According to HSE06+D3, Na2CuV2F14 [C2] has a calculated band gap of 3.24 eV.

At the HSE level, BiLaBa2O6 [I4/m] shows a calculated band gap of 3.70 eV. Measurements on BiLaBa2O6 (C2/m) find a band gap of 1.6 eV (optical absorption).

At the r²SCAN level, Ba2CdWO6 [I4/m] shows a calculated band gap of 3.59 eV.

According to HSE, KAg3S2 [C2/m] has a calculated band gap of 1.09 eV.

According to GGA-PBE, CoV3B2 [Amm2] has a calculated band gap of 0.00 eV.

According to r²SCAN, Ga2Th [P6/mmm] has a calculated band gap of 0.00 eV. Experiment gives Ga2Th (Cc type, tetragonal, I41/amd) a band gap of 0 eV (a metal, no gap).

According to r²SCAN+rVV10, HfBBi [P6_3/mmc] (spin-unpolarized) has a calculated band gap of 0.00 eV.

At the HSE level, La2GeI2 [R-3m] shows a calculated band gap of 0.73 eV.

According to r²SCAN, Al8NiFe4 [I4/mmm] has a calculated band gap of 0.00 eV.

According to r²SCAN+rVV10, TlCsF3 [Fm-3m] has a calculated band gap of 2.44 eV.

At the r²SCAN level, Na2O [Pnma] shows a calculated band gap of 1.62 eV.

According to r²SCAN+D4, GeSiF8 [I4_1/a] has a calculated band gap of 7.08 eV.

According to HSE, V4Ta4Ba11O31 [R-3m] has a calculated band gap of 4.56 eV.

According to evGW0, Cs3PO4 [P2_1/m] has a calculated band gap of 6.86 eV.

According to r²SCAN, Li2SiAs2 [Fdd2] has a calculated band gap of 1.88 eV.

At the r²SCANh level, Cu2NiF6 [P21/c] shows a calculated band gap of 2.90 eV.

According to r²SCAN, TiFe2Co [F-43m] has a calculated band gap of 0.00 eV.

At the r²SCAN+rVV10 level, Ta3Ni2Te4 [P2/m] shows a calculated band gap of 0.00 eV.

At the HSE level, Tl2LiO2F3 [P-3m1] shows a calculated band gap of 1.66 eV.

According to HSE, Cr2LiBO8 [P-4] has a calculated band gap of 4.08 eV.

According to HSE, CuCsCl2 [R-3m] has a calculated band gap of 4.63 eV.

According to r²SCAN+rVV10, Tl2Hg2CdTe4 [Cc] has a calculated band gap of 0.75 eV.

According to GGA-PBE, KSbS2 [C2/c] has a calculated band gap of 1.64 eV. Experimentally, KSbS2 (C2/c) has a band gap of 1.67 eV (polycrystal, 300 K, database entry flagged as not calculated).

At the r²SCAN+rVV10 level, CuMnO4H2 [Pm] shows a calculated band gap of 0.73 eV.